Simulation summary

Task: estimate the RPBE result for As1 Li3 (Pm-3m).
Answer: calculated E<sub>g</sub> 0.0 eV

Q: What does HSE06@PBE give for ordered Ge<sub>0.5</sub>Si<sub>0.5</sub>O<sub>2</sub> (P2<sub>1</sub>)?
A: The calculated lowest direct bandgap is 6.104 eV.

Q: What does GGA-PBE give for a (001) film of B1 Fe1 (~7 Å thick)?
A: The work function is 4.9 eV.

Task: estimate the GGA-PBE result for the (001) facet of rutile GeO<sub>2</sub> (P4<sub>2</sub>/mnm) (5.8 Å thin film).
Answer: ionization potential (IP) 8.2 eV

Experimentally, undoped AlN (phase not stated) has a band gap of 6.2 eV (298 K, second group's measurement, ±0.1 eV, optical absorption).
Task: estimate the GGA-PBE result for Ga substituting for Al in layered hexagonal AlN (P63/mmc) (1 in 16).
Answer: calculated widest DOS gap near the Fermi level E<sub>F</sub> 3.159 eV and calculated energy of the lowest unoccupied state relative to the highest occupied state 3.159 eV

Task: estimate the GGA-PBE result for a sheet of Bi1 Sb1 Se1 Te2.
Answer: a-axis lattice constant 4.281 Å, unit cell dimension b 7.436 Å and distance between the outermost atomic planes 7.227 Å

Q: What does GGA-PBE give for the (10-10) facet of In1 Na1 O2 (R-3m) (5.7 Å thin film)?
A: The ionization potential (IP) is 5.7 eV.

Task: estimate the GGA-PBE result for a (100) film of ordered MoSi<sub>0.5</sub>Ge<sub>0.5</sub> (≈10 Å thick, Mo → W substitution at the outermost Mo sites).
Answer: work function 4.4 eV

Task: estimate the LAK result for Cr2 N5 Ti3 (C2/m).
Answer: magnetic moment 0.4 Bohr magnetons per atom

Measurements on bulk Si (4-layer polytype, P63/mmc) find a band gap of 1.2 eV (optical transmission).
Q: What does HSE06@PBE give for the (0001) facet of hexagonal diamond Si (P6<sub>3</sub>/mmc) (d<sub>slab</sub> = 12.6 Å, hydrogen termination)?
A: The calculated E<sub>g</sub> is 1.3 eV.

Task: estimate the GGA-PBE result for the (111) surface of L12 AuCu3 (Pm-3m) (4.4 Å film) (remark: doubtful).
Answer: average DOS within approximately ±0.2 eV of the Fermi level 0.330 states/eV per atom

Q: What does LDA give for the neutral Nb self-interstitial (Nb<sub>i</sub>) in ilmenite-type LiNbO<sub>3</sub> (R-3) (40-atom supercell, elemental reference states) (remark: doubtful: it includes the strain energy of another functional's geometry)?
A: The energy of formation is 1.0 eV.

Task: estimate the MACE-MPA-0 (machine-learned potential) result for the (100) facet of B2 C1 Lu1 Ni2 (I4/mmm) (3.4 Å thin film).
Answer: surface formation energy 2.0 J/m²

Task: estimate the LDA result for the neutral In self-interstitial (In<sub>i</sub>) in ordered In<sub>0.25</sub>Ga<sub>0.75</sub>As (P-4m2) (simulation box of 32 atoms).
Answer: calculated energy of the lowest unoccupied state relative to the highest occupied state 0.000 eV

Q: What does r²SCAN give for the (100) facet of Co1 Fe2 Ni1 (Imm2) (6.2 Å thin film) (remark: doubtful: it includes the strain energy of another functional's geometry)?
A: The surface formation energy is 2.2 J/m².

Q: What does PET-OMat-S (machine-learned potential) give for C5 Ge1 Si5 Sn1 (Cm)?
A: The longitudinal sound velocity v<sub>l</sub> (polycrystalline) is 8.565 km s⁻¹, the speed of sound (shear waves, polycrystal) is 5.221 km s⁻¹ and the Debye temperature from elastic wave velocities is 732.5 K.

Task: estimate the GGA-PBEsol result for rock-salt TaC.
Answer: average DOS within approximately ±0.2 eV of the Fermi level 0.314 states/eV per atom and ⟨v<sub>F</sub>⟩ 9.564 10⁵ m/s

Experimentally, La2O3 (P-3m1) has an electron affinity of 1.9 eV.
Task: estimate the GGA-PBEsol result for the (0001) facet of hexagonal La<sub>2</sub>O<sub>3</sub> (18.1 Å thin film).
Answer: EA 1.6 eV

Q: What does revPBE give for Li3 Se1 Te2 Tl1 (P4/mmm) (remark: doubtful: the cell and its end members may not have kept one structure)?
A: The energy relative to the composition-weighted average of Li<sub>3</sub>TlTe<sub>3</sub> and Li<sub>3</sub>TlSe<sub>3</sub> in their Pm-3m forms is 16.81 meV atom⁻¹.

Q: What does RPBE+D3 give for the (100) facet of Li2 Sn5 (P4/mbm) (15.2 Å thin film) (remark: doubtful: it includes the strain energy of another functional's geometry)?
A: The surface formation energy is 0.6 J/m².

In the lab, B1 N1 (F-43m) shows a = 3.615 Å (cubic (fcc)) and a density of 3.45 g/cm³ (zincblende, experimental, not X-ray).
Task: estimate the GGA-PBEsol result for B1 N1 (F-43m).
Answer: a-axis lattice constant 3.608 Å, mass per unit volume 3.511 g/cm^3, mean distance to the closest neighbouring atom 1.562 Å and average distance between B and its 4 nearest neighbours 1.562 Å

Q: What does GGA-PBEsol give for Pb2HfTiO6 (P4mm) (remark: doubtful)?
A: The c-axis lattice parameter is 8.249 Å.

Experimentally, CsHgCl3 (Pm-3m) has a = 5.45 Å (perovskite, cubic perovskite cell).
Q: What does GGA-PBEsol give for cubic CsHgCl3 (Pm-3m)?
A: The a-axis lattice constant is 5.278 Å, the mass per unit volume is 4.969 g/cm^3, the mean distance to the closest neighbouring atom is 2.857 Å and the average distance between Hg and its 6 nearest neighbours is 2.639 Å.

Measurements on PbS (Fm-3m) find a bulk modulus of 62.2 GPa (300 K).
Task: estimate the GGA-PBEsol result for galena (PbS) (Fm-3m).
Answer: B<sub>0</sub> 56 GPa

Task: estimate the MACE-MPA-0 (machine-learned potential) result for Pb2 S2 Se1 Sn1 (P3m1).
Answer: C<sub>44</sub> 26.08 GPa, Poisson's ratio (Voigt–Reuss–Hill average) 0.309, longitudinal sound velocity v<sub>l</sub> (polycrystalline) 3.218 km s⁻¹, speed of sound (shear waves, polycrystal) 1.692 km s⁻¹ and Debye temperature from elastic wave velocities 186.6 K

In the lab, Fe (Im-3m) shows a shear modulus of 82 GPa (α, 293 K), a Young's modulus of 211 GPa (ferrite (bcc), 293 K, dynamic technique), a C11 of 237 GPa (bcc, 250 K) and a C12 of 141 GPa (α, single crystal).
Task: estimate the r²SCAN result for bcc Fe.
Answer: average DOS within approximately ±0.4 eV of the Fermi level 0.742 states/eV per atom, spin polarization around the Fermi energy -63.02 %, G<sub>H</sub> 63.31 GPa, Young's modulus E in the Hill approximation 169.7 GPa, C<sub>11</sub> 222.0 GPa and C<sub>12</sub> 154.9 GPa

Task: estimate the HSE result for a sheet of Mo1 S1 Se1 (remark: doubtful).
Answer: ionization potential (IP) 5.8 eV

Q: What does HSEsol give for C substituting for N (site 3 of 4) in InGa4AlN6 (Cm) (1 in 18)?
A: The calculated widest DOS gap near the Fermi level E<sub>F</sub> is 1.603 eV, the calculated energy of the lowest unoccupied state relative to the highest occupied state is 0.000 eV, the M<sub>tot</sub> per cell is 1 Bohr magnetons and the maximum local spin moment is 0.315 Bohr magnetons.

Task: estimate the WC result for F on the O site (F<sub>O</sub>) (next to 3 Mg and 1 Zn) in ordered Mg<sub>0.5</sub>Zn<sub>0.5</sub>O (P3m1) (1 of 18 replaced) (remark: doubtful: it includes the strain energy of another functional's geometry).
Answer: substitution energy 0.4 eV

Task: estimate the LDA result for Cs1 Na2 (P6<sub>3</sub>/mmc).
Answer: formation energy 0.0 eV atom⁻¹

Q: What does SCAN give for Ba1 C4 N4 S4 Sr1 (C2)?
A: The hole eff. mass (directional harmonic avg.) is 1.969 m_0.

Task: estimate the GGA-PBE result for Al2 Co1 Ni1 (P4/mmm).
Answer: average volume per atom 12 Å³ per atom